Computed values

At the PET-MAD-S 1.6 (machine-learned potential) level, alpha-ThSi2-type lanthanum digermanide shows an atomic volume of 23.6 A^3/atom.
According to PET-OMAD-S (machine-learned potential), cubic Lu3MgO in Pm-3m, #221 has an atomic volume of 20.1 A^3/atom.
As measured, As2Ba2Zn (Ibam) has a volume of 30.14 Å³/atom (200 K, diffraction). According to WC, orthorhombic As2Ba2Zn in Ibam, #72 has an atomic volume of 29.8 A^3/atom.
At the rVV10 level, trigonal HfS6Ti2 in P-31m, #162 (under biaxial strain of -1.5% in the (0001) plane) shows an atomic volume of 20.2 A^3/atom.
Measurements on AgAl (R-3m) find a volume of 17.18 Å³/atom (diffraction). According to GGA-PBEsol, AgAl in Pnma has an atomic volume of 16.8 A^3/atom.
At the PET-OMAD-S (machine-learned potential) level, tetragonal HfIn2Zn3 in P4/mmm, #123 shows an atomic volume of 18.7 A^3/atom.
According to r²SCAN, rhombohedral copper(I) nitrate in R-3c, #167 has an atomic volume of 9.9 A^3/atom.
According to HSE, InNZr2 MAX phase (under biaxial strain of +2% in the (11-20) plane) has an atomic volume of 17.8 A^3/atom.
At the GFN1-xTB (tight binding) level, rhombohedral ordered Zr0.25Ti0.75S2 in R-3m, #166 shows an atomic volume of 19.7 A^3/atom.
At the MACE-MPA-0 (machine-learned potential) level, cubic AuLiTlY in F-43m, #216 shows an atomic volume of 20.8 A^3/atom.
At the HSE level, orthorhombic ordered Cd0.75Hg0.25Te in Pmm2, #25 shows an atomic volume of 35.3 A^3/atom.
At the r²SCAN level, monoclinic CsF5K2Rb2 in C2/m, #12 shows an atomic volume of 21.9 A^3/atom.
At the GGA-PBEsol level, tetragonal CrFe2NSc in P4/mmm, #123 shows an atomic volume of 11.0 A^3/atom.
According to GGA-PBEsol, InAl2P2Sb in Cm (+1.2% uniaxial strain along [100]) has an atomic volume of 24.8 A^3/atom.
At the MACE-MPA-0 (machine-learned potential) level, trigonal InO8ScW2 in P-3m1, #164 (under 6 GPa pressure) shows an atomic volume of 16.8 A^3/atom.
According to r²SCAN, hexagonal Li3Ru in P6_3/mmc, #194 (remark: doubtful) has an atomic volume of 13.9 A^3/atom.
At the HSE level, AgBi3Se6 in P-1 shows an atomic volume of 28.0 A^3/atom.
According to SevenNet-l3i5 (machine-learned potential), tetragonal strontium orthosilicate in I4/mmm, #139 has an atomic volume of 12.4 A^3/atom.
At the MACE-MPA-0 (machine-learned potential) level, tetragonal Ge2LuTa2 in I4/mmm, #139 shows an atomic volume of 19.0 A^3/atom.
At the HSE level, tetragonal AlBaCu2S4 in I-42m, #121 shows an atomic volume of 21.1 A^3/atom.
According to Stillinger-Weber (force field), tetragonal ordered CdS0.5Te0.5 in P-4m2, #115 has an atomic volume of 29.1 A^3/atom.
According to WC, hexagonal Ag6BaMg4Sr in P6/mmm, #191 has an atomic volume of 22.8 A^3/atom.
At the PET-MAD-S 1.6 (machine-learned potential) level, ZrV2N in P4/nmm shows an atomic volume of 13.0 A^3/atom.
According to r2SCAN+D3(BJ), monoclinic S4Se4Sn2TiZr in C2/m, #12 has an atomic volume of 23.7 A^3/atom.